## NaHCl2 (#58)
DFT-r2SCAN results
mean atomic volume: 20.7 Å³/atom

## Li5AlS4 (P21/m)
DFT-HSE06 results
formation enthalpy: -1.44 eV atom⁻¹

## Pd2LiNa (#187)
phonons alone in r2SCAN, at 300 K results
electronic mean free path ℓ at room temperature calculated with r²SCAN: 41.7 nm

## Tl2AcBa (#38)
DFT-r2SCAN results
calculated density: 8.25 g/cm3
formation energy ΔEcp relative to the most competing phases: 45 meV per atom
cohesive energy per atom: 2.91 eV atom⁻¹
electronic DOS g(EF): 0.75 per eV per atom

## CrB-type PtTh
isotropic Eliashberg theory in PBEsol results
isotropic Eliashberg Tc: 0.0 K
lab value: superconducting temperature = 0.44 K (B_f)

## Zn17Tm2 (#166), compare: elements
DFT (LDA) results
remark: 4f levels left out
LDA equilibrium volume: 14.36 Å³/atom
LDA formation energy: -0.254 eV atom⁻¹
lab value: volume = 15.91 Å³/atom (diffraction)

## Al2ScLuO6 (#26)
DFT-r2SCAN results
mean atomic volume: 9.6 Å³/atom

## CsKTa2S6 (R3m)
DFT-r2SCAN results
mean atomic volume: 24.2 Å³/atom